We ran SevenNet-0 (machine-learned potential) on orthorhombic Cu5Ni3 in Cmmm and found that its wavenumber of the lowest-lying optical phonon at the Brillouin zone centre (negative if imaginary) is 87.68 1/cm. We ran PBEsol on tetragonal ZrIr2Au in P4/mmm and found that its electronic density of states near the Fermi level (within about 0.2 eV) is 0.741 states/eV per atom and its mean Fermi speed is 3.454 10⁵ m/s. We ran LDA on tetragonal CoPt7 in I4/mmm and found that its electronic density of states near the Fermi level (within about 0.2 eV) is 1.450 states/eV per atom, its spin polarization around the Fermi energy is -24.57 % and its max. atomic spin moment ms is 1.926 Bohr magnetons. We ran r²SCAN on tetragonal Tl2SbBi in P-4m2 and found that its theoretical density is 7.804 g/cm³, its average distance from each atom to its closest neighbor is 2.932 Å, its length of lattice vector a is 4.808 Å, its unit-cell parameter c is 6.806 Å and its mean Tl-site bond distance (CN = 4) is 2.946 Å. We ran TM on cubic IrSb in Fm-3m and found that its formation energy per atom is 0.18 eV atom⁻¹. We ran HSE06 on monoclinic Ge4SeS3 in Pm (Pm ordering, 50% unlike pairs) (remark: doubtful: it includes the strain energy of another functional's geometry) and found that its energy relative to the ordered Cm structure is -1.141 meV per atom. When V4C2SnPb in P-6m2 is calculated with MACE-MPA-0 (machine-learned potential), the formation energy per atom is -0.28 eV atom⁻¹. We ran r²SCAN on trigonal Ba3SrNb2O9 in P-3m1 (+2.4% axial strain in the [11-20] direction) and found that its mean strain normal to the load axis is -0.819 %. When RbTlRuF6 in F-43m (on the lattice of KTlRuF6) is calculated with PBEsol, the spin polarization around the Fermi energy is -100 % and the max. atomic spin moment ms is 1.496 Bohr magnetons. We ran r²SCAN on tetragonal LiGaTe2 (lithium gallium telluride) in I4/mcm and found that its theoretical density is 5.068 g/cm³, its average distance from each atom to its closest neighbor is 2.829 Å, its length of lattice vector a is 8.024 Å, its unit-cell parameter c is 6.755 Å and its mean Li-site bond distance (CN = 10) is 3.393 Å. We ran PBEsol on hexagonal FeSn (iron monostannide) in P6/mmm (remark: doubtful) and found that its magnetocrystalline anisotropy energy (MAE, easy axis positive) is -0.008 meV per atom and its magnetocrystalline anisotropy constant K (K > 0 for an easy axis) is -0.075 MJ/m³. We ran SevenNet-0 (machine-learned potential) on ZrSiC2 in R3m and found that its bulk modulus K is 183 GPa. We ran HSEsol on triclinic C6H12Se2 in P-1 and found that its theoretical smallest valence-to-conduction band gap at the same k-point is 2.895 eV. We ran r²SCAN on ScTi2AlO6 in R3 (on the lattice of ScTi2VO6) and found that its net magnetic moment μ is 0.20 μ_B/atom. We ran PET-OMat-S+D3(BJ) (machine-learned potential) on NO2 in P-1 (at 4.5 GPa) and found that its volume per atom is 10.9 Å³ per atom. In the lab, NO2 (P21/c) at ambient pressure shows a volume of 13.54 Å³/atom (228 K, diffraction). When trigonal Ti5SSe8Te in P3m1 is calculated with rev-vdW-DF2, the electronic density of states near the Fermi level (within about 0.4 eV) is 0.422 states/eV per atom.